CoRu₃ (space group P-6m2) by MACE-MPA-0 (machine-learned potential) -> enthalpy of formation 0.13 eV per atom
GeS (germanium monosulfide) (space group Cmcm) by LDA (remark: doubtful: it includes the strain energy of another functional's geometry) -> ΔE relative to Pnma 29.24 meV per atom
EuPd₄Si₄ (space group I4/m) by PBE+U -> cell length a 8.387 Å, unit cell dimension c 4.700 Å
Sn₇CuO₈ (space group Cm) by vdW-DF-C09 (remark: doubtful: the run may have ended in a false, metastable or unconverged electronic or spin state) -> maximum atom-resolved spin moment 0.000 Bohr magnetons
SnSi3 (space group P-4m2) by PBE -> K0 68 GPa
Zr₂TiC₃ (space group I4/mmm) by r2SCAN -> average DOS within approximately ±0.2 eV of the Fermi level 0.123 states/eV per atom
SrRuO3 (space group I4/mcm) by PBE (remark: doubtful) -> maximum atom-resolved spin moment 0.995 Bohr magnetons [observed: SrRuO3 (Pnma): ordered moment = 1.4 μB (for Ru, neutron powder diffraction)]
CuBiF₄ (space group R-3m), P = 7.5 GPa by PBE -> effective mass of electrons 1.02 m_0
Ba₂ZrSnO₆ (space group Fm-3m), P = 2 GPa by HSE06@PBE -> calculated band gap 6.22 eV [observed: BaZr0.5Sn0.5O3 (alloy, Pm-3m) at ambient pressure: band gap = 4.2 eV (UV-vis diffuse reflectance at room temperature)]
WS₂ (tungsten disulfide), two-dimensional crystal by LAK -> average in-plane Young's modulus Y2D 143.1 N/m
ordered Si₀.₅Sn₀.₅ (space group P-3m1) by PBE -> V/N 27.5 Å³/atom
W3MoB8 (space group P3m1), -0.8% uniaxial strain along [0001] by PBE -> cell length a 3.024 Å, unit cell dimension c 13.93 Å, crystal density 11.04 g cm⁻³, avg. NN distance rNN 1.940 Å, minimum distance from W to its nearest neighbors 2.208 Å, largest W–ligand distance in the first coordination shell 2.368 Å